First-principles data

CaNiSi2O6 (space group C2/c)
functional: r²SCAN+U
mean atomic volume: 10.9 Å³ per atom
expt.: volume 10.89 Å³/atom (diffraction)

RuRbOF₄ (space group P4/mmm, No. 123)
functional: r2SCAN
mean atomic volume: 17.5 Å³ per atom

VNa₂O₂ (space group P-3m1, No. 164)
functional: r2SCAN
mean atomic volume: 13.8 Å³ per atom

Mn₃Si₄O₁₂ (space group P4/nbm, No. 125)
functional: r²SCAN+U+rVV10
mean atomic volume: 10.3 Å³ per atom

CsCl-type PdLu (space group Pm-3m, No. 221)
functional: PBE
mean atomic volume: 20.5 Å³ per atom
expt.: volume 20.04 Å³/atom (diffraction)

Zn₂MgBa₃Si₃ (space group P-62m, No. 189)
functional: r2SCAN
mean atomic volume: 28.1 Å³ per atom

TaThO₄Cl (space group P-1, No. 2)
functional: r2SCAN
mean atomic volume: 18.3 Å³ per atom

Be₃BN₃ (space group P6₃/mmc, No. 194)
functional: r2SCAN
mean atomic volume: 7.7 Å³ per atom